{"formula": "beta-MoB", "sg": "Cmcm", "xc": "LAK", "average volume per atom [Å^3/atom]": 10.6, "measured": "MoB (I41/amd): volume 10.23 Å³/atom (diffraction)"}
{"formula": "Cs2Na3LiAsP", "sg": "Pm", "xc": "r2SCAN", "remark": "without LO-TO splitting", "maximum zone-center phonon frequency (no LO-TO splitting) [cm⁻¹]": 305}
{"formula": "tetradymite-type Bi2Se2Te", "case": "+1.5% equibiaxial strain in (0001)", "xc": "PET-OMat-S+D3(BJ) (machine-learned potential)", "remark": "without LO-TO splitting", "maximum zone-center phonon frequency (no LO-TO splitting) [cm⁻¹]": 156, "measured": "unstrained Bi2Se2Te (rhombohedral tetradymite-type, R-3m): highest zone-centre phonon 159 cm⁻¹ (300 K, polarised micro-Raman)"}
{"formula": "intermetallic Ta2Mn", "sg": "I4/mmm", "xc": "r2SCAN", "remark": "without LO-TO splitting", "maximum zone-center phonon frequency (no LO-TO splitting) [cm⁻¹]": 267}
{"formula": "VFeB2", "sg": "Amm2", "case": "at 10 GPa", "xc": "r2SCAN", "magnetization M [μ_B/atom]": 0.52}
{"formula": "Sn5SSe3Te", "sg": "R3m", "xc": "r2SCAN", "calculated band gap [eV]": 0.27}
{"formula": "In3Al2P4N", "sg": "Imm2", "xc": "HLE16", "electron effective mass m* [m_e]": 0.17}
{"formula": "In2NAs", "sg": "R3m", "xc": "HSE06", "average volume per atom [Å^3/atom]": 21.4}
{"formula": "CuInAlGa3O8", "sg": "R3m", "xc": "PBEsol", "formation enthalpy [eV per atom]": -1.87}
{"formula": "barium aluminum silicide Ba2Al7Si", "sg": "P-4m2", "xc": "r2SCAN", "calculated band gap [eV]": 0.00}
{"formula": "ZrNbTiN3", "sg": "P6322", "xc": "r2SCAN", "bulk resistivity at room temperature [μΩ·cm]": 54.2}
{"formula": "B2 TiRh", "xc": "HSE06", "average volume per atom [Å^3/atom]": 14.6, "measured": "TiRh (P4/mmm): volume 14.60 Å³/atom (diffraction)"}
{"formula": "silver copper aluminum selenide AgCuAl2Se4", "sg": "I-4", "case": "4 GPa", "xc": "PET-OMAD-S+D3(BJ) (machine-learned potential)", "average volume per atom [Å^3/atom]": 20.9}
{"formula": "barium calcium tantalum sulfide Ba2CaTaS6", "sg": "C2/m", "xc": "OFR2", "formation enthalpy [eV per atom]": -1.70}
{"formula": "Ba3ZrSnPbO9", "sg": "P3m1", "xc": "HSE06", "remark": "doubtful: the cell and its end members may not have kept one structure", "energy of mixing ΔE_mix (reference states: Ba3Zr2PbO9 and Ba3Sn2PbO9, both in space group P-3m1) [meV atom⁻¹]": -10.50}
{"formula": "CdMg2S2Se", "sg": "R3m", "xc": "HISS", "calculated band gap [eV]": 3.03}